Simulation summary

[PBEsol] cubic MgNY₃ (space group Pm-3m), biaxial ε∥ = +1.5%, (001) plane: lowest optical phonon at the zone centre (negative if imaginary) = 118.1 cm⁻¹
[r²SCAN] rhombohedral CaSnO₃ (calcium stannate) (space group R3c): lowest optical phonon at the zone centre (negative if imaginary) = 167.1 cm⁻¹
[WC] tetragonal MgRh₂W (space group P4/mmm), biaxial ε∥ = +4.5%, (100) plane: lowest optical phonon at the zone centre (negative if imaginary) = 115.6 cm⁻¹
[PBEsol] cubic Ca₂CdO₆Te (space group Fm-3m): lowest optical phonon at the zone centre (negative if imaginary) = -244.7 cm⁻¹, mean electronic relative permittivity = 4.232, long-wavelength refractive index (mean over directions) = 2.057, birefringence (extraordinary less ordinary index) = 0.000
[SOGGA] hexagonal AgAlZr (space group P-6m2), uniaxial strain ∥ [0001]: -1.5%: lowest optical phonon at the zone centre (negative if imaginary) = 110.1 cm⁻¹
[r²SCAN] columbite titanium dioxide, uniaxial strain ∥ [010]: +2.4%: lowest optical phonon at the zone centre (negative if imaginary) = 144.4 cm⁻¹, mean electronic relative permittivity = 6.618, long-wavelength refractive index (mean over directions) = 2.573 [experiment: unstrained TiO2 (P42/mnm): electronic permittivity = 6.34 (average over crystal directions); unstrained TiO2 (phase not stated): refractive index = 2.9 (at 488 nm, 298 K)]
[PET-OMat-S (machine-learned potential)] orthorhombic H₂INaS (space group Pmma): lowest optical phonon at the zone centre (negative if imaginary) = 37.26 cm⁻¹
[PBEsol] tetragonal GeK₂MgSe₄ (space group I-42m), biaxial ε∥ = +3.6%, (110) plane: lowest optical phonon at the zone centre (negative if imaginary) = 74.15 cm⁻¹, mean electronic relative permittivity = 5.344, long-wavelength refractive index (mean over directions) = 2.312